Computed values

| Crystal | Space group | Case | Method | Remark | Result | measured |
|---|---|---|---|---|---|---|
| SiSSe | Ima2 | - | DSH+SOC | - | calculated Eg (direct) 4.363 eV | - |
| Mo5WRu4 | P4/mmm | - | PET-OMat-S (machine-learned potential) | doubtful: the cell is unstable against strain in DFT | elastic stiffness c11 204.3 GPa; elastic stiffness c12 361.5 GPa; elastic stiffness c13 206.4 GPa; elastic stiffness c33 368.7 GPa; elastic stiffness c44 93.97 GPa | - |
| Cd3SeTe2 | P-3m1 | - | PET-OMat-S (machine-learned potential) | - | volume 27.1 Å³ per atom | - |
| NiAg2Cu4 | R3m | - | r2SCAN | - | magnetization M 0.06 μB/atom | - |
| C14H24Ge2 | C2/m | at 1 GPa | HSE06+D3 | - | calculated Eg (direct) 5.724 eV | - |
| Ni3N | P6322 | - | HSE06 | - | average DOS within approximately ±0.2 eV of the Fermi level 0.327 states/eV per atom | - |
| CSe2 | P42/mnm | at 3 GPa | r²SCAN+D3(BJ) | - | ρ 3.922 g/cc; average distance from each atom to its closest neighbor 1.687 Å; minimum distance from C to its nearest neighbors 1.687 Å; longest C–neighbour distance in the first coordination sphere 1.687 Å | - |
| β-GaSe | - | +1% uniaxial strain along [11-20] | r²SCAN+D3(BJ) | - | calculated Eg (direct) 1.350 eV | unstrained GaSe (P63/mmc): smallest direct gap = 1.97 eV (powder, diffuse reflectance) |
| Zr2WTi2C5 | R-3m | at 8 GPa | CHGNet 0.3.0 (machine-learned potential) | - | volume 11.0 Å³ per atom | - |
| Ti3Co5Al4 | Pmm2 | - | PBEsol+DMFT | - | maximum PM-phase persistent d-shell moment 0.307 Bohr magnetons; largest instantaneous d-electron local moment 1.673 Bohr magnetons; quasiparticle mass enhancement 1/Z 1.467 | - |
| Y3Co2Sn3 | C2/m | -2.25% biaxial strain in the (001) plane | MACE-MPA-0 (machine-learned potential) | - | volume 21.8 Å³ per atom | - |
| In3Ga4P6As | Cm | - | LDA | - | calculated Eg (direct) 0.728 eV | - |
| HT-CuCN | - | on the lattice of AgCN | TASK | - | conduction-band effective mass 0.75 m0 | - |
| CsKTeSe | P3m1 | - | PBEsol | - | calculated energy gap 0.51 eV | - |
| Au5Ni4 | C2/m | spins ferromagnetic | PBEsol | - | unit-cell edge length a 8.758 Å; lattice parameter b 3.683 Å; lattice constant c 8.293 Å; ρ 15.94 g/cc; average distance from each atom to its closest neighbor 2.642 Å; conventional unit-cell parameter β 108.2 ° | - |
| Ag5Al2 | I4/mmm | at 2.5 GPa | HSE06 | - | average DOS within approximately ±0.2 eV of the Fermi level 0.204 states/eV per atom | - |
| C3ClN | P21/m | at 3 GPa | GLLB-SC | - | conduction-band effective mass 1.09 m0 | - |
| Zr2Ti2CN3 | R3m | -1.2% uniaxial strain along [0001] | v2-sregTM | - | average DOS within approximately ±0.2 eV of the Fermi level 0.352 states/eV per atom | - |
| Pb5CdSe3S3 | P4/mmm | - | LDA | - | E_f -0.53 eV atom⁻¹ | - |
| NaSbV4O12 | P-1 | +1% biaxial strain in the (001) plane | HSE06 | - | calculated Eg (direct) 2.492 eV | - |
| BaCaAsBr | R-3m | - | SevenNet-0 (machine-learned potential) | - | lowest q = 0 optical phonon frequency ν_opt (minus sign if imaginary) 38.68 cm^-1 | - |
| TiRuNi3Ga3 | Amm2 | - | OFR2 | doubtful: it includes the strain energy of another functional's geometry | E_f -0.45 eV atom⁻¹ | - |
| Pt5GaAs | P4/mmm | +3% shear strain between [100] and [001] | r2SCAN | - | average DOS within approximately ±0.2 eV of the Fermi level 0.161 states/eV per atom; elastic strain energy 3.350 meV/atom; shearing stress 2.258 GPa | - |
| Sr2LuFeO6 | Fm-3m | - | PBEsol | not the ground state | max. atomic spin moment ms 2.339 Bohr magnetons | - |
| Ga4AsTe3 | Cmmm | - | PBEsol | - | average DOS within approximately ±0.2 eV of the Fermi level 0.299 states/eV per atom | - |
| LaInWO6 | P312 | - | r2SCAN | - | volume 14.3 Å³ per atom | - |
| Na2GeN2 | C2/m | - | LDA | doubtful | directionally averaged hole effective mass (harmonic mean) 1.775 m0 | - |
| ZnTiCl6 | R-3 | - | PBEsol | - | volume 21.2 Å³ per atom | - |
| Mo2CAs | Pmm2 | - | MACE-MPA-0 (machine-learned potential) | doubtful: it relaxed to a cell whose proportions differ from the given one's by over 8% | E_f 0.05 eV atom⁻¹ | - |
| Pb3CdSe2Te2 | R-3m | -0.75% biaxial strain in the (11-20) plane | PET-MAD-S 1.6 (machine-learned potential) | - | volume 30.2 Å³ per atom | - |
| Sn3CuPd2 | R-3c | - | SevenNet-l3i5 (machine-learned potential) | - | volume 20.3 Å³ per atom | - |
| CaPb2O5 | C2/c | - | HSE06 | - | average Pb-site bond length (first coordination sphere) 2.112 Å | - |